Simulation summary

- ordered Ge0.5Si2.5N4 [I-4], under biaxial strain of +3% in the (100) plane: r²SCAN static ε_r 9.4
- ordered Hf0.5Zr0.5O2 [P-4m2], applied [001]–[110] shear of +4.5%: GGA-PBEsol static ε_r 46.0; vs experiment: Hf0.5Zr0.5O2 (ferroelectric orthorhombic, Pca21): static permittivity 40 (film, 10 nm, C-V measurement)
- Ba3BPO3 [P63/mmc], -1% biaxial strain in the (0001) plane: GGA-PBEsol static ε_r 15.7
- α-Ga2O3 [R-3c], +1.2% biaxial strain in the (0001) plane: GGA-PBEsol static ε_r 15.8; vs experiment: Ga2O3 (alpha, corundum, R-3c): static permittivity 18.01 (film, along c, 300 K, infrared ellipsometry with LST relation)
- KLaNBr [R3m], +1.6% biaxial strain in the (11-20) plane: GGA-PBEsol static ε_r 13.7
- InGaAlN3 [Cm]: GGA-PBE (remark: doubtful) static ε_r 11.4
- beta-GaSe [P63/mmc], under biaxial strain of +1% in the (0001) plane: PBE+D3(BJ) (remark: doubtful) static ε_r 10.5; vs experiment: unstrained GaSe (hexagonal, P63/mmc): static permittivity 10.6 (in the basal plane)
- rhombohedral BaTiO3: GGA-PBEsol static ε_r 48.8; vs experiment: static permittivity 500 (trigonal, 173 to 203 K, approximate, below 1e8 Hz)
- TiSi3O8 [C2/m]: r²SCAN static ε_r 22.9
- zinc-blende ZnS [F-43m]: GGA-PBEsol static ε_r 9.0; vs experiment: static permittivity 8.3 (sphalerite, at 10^12 Hz)
- rhombohedral LaAlO3 [R-3c], under biaxial strain of +2% in the (11-20) plane: GGA-PBEsol static ε_r 30.0; vs experiment: unstrained LaAlO3 (rhombohedral, R-3c): static permittivity 23.7 (polycrystal, orientational average, capacitance)
- ordered Hf0.75Zr0.25O2 [P-42m]: r²SCAN (remark: doubtful: two programs disagree under PBEsol) static ε_r 94.4
- WS2 [P63/mmc], under biaxial strain of -1.5% in the (0001) plane: PBE+D3(BJ) static ε_r 11.6
- MgZn3O4 [I-42m], +0.75% biaxial strain in the (001) plane: GGA-PBE (remark: doubtful) static ε_r 9.0
- ordered Mg0.5Zn0.5O [P3m1], under biaxial strain of +2.4% in the (0001) plane: GGA-PBE static ε_r 8.4
- rutile HfO2, at p = 6 GPa: GGA-PBE static ε_r 25.6; vs experiment: HfO2 (phase not stated): static permittivity 25 (gate dielectric)
- MgO [Fm-3m], at 10 GPa: GGA-PBEsol static ε_r 8.6; vs experiment: MgO (Fm-3m) at ambient pressure: static permittivity 9.65 (298 K, dielectric measurement)
- GaAlN2 [P4/mmm], -3% uniaxial strain along [001]: GGA-PBE static ε_r 40.8
- half-Heusler TiCoAs [F-43m], at 5 GPa: GGA-PBEsol static ε_r 28.2
- CaFCl [P4/nmm]: LDA static ε_r 9.4
- B1 LiH: GGA-PBE static ε_r 14.8; vs experiment: static permittivity 13.2 (298 K, lithium-6 isotope)
- ordered In0.5Ga0.5AlO3 [R3]: GGA-PBEsol static ε_r 12.6
- InAl2PAs2 [Imm2], +2.4% biaxial strain in the (010) plane, other dimensions held: GGA-PBE (remark: doubtful) static ε_r 13.7
- Li4NH [I41/a]: GGA-PBE static ε_r 11.7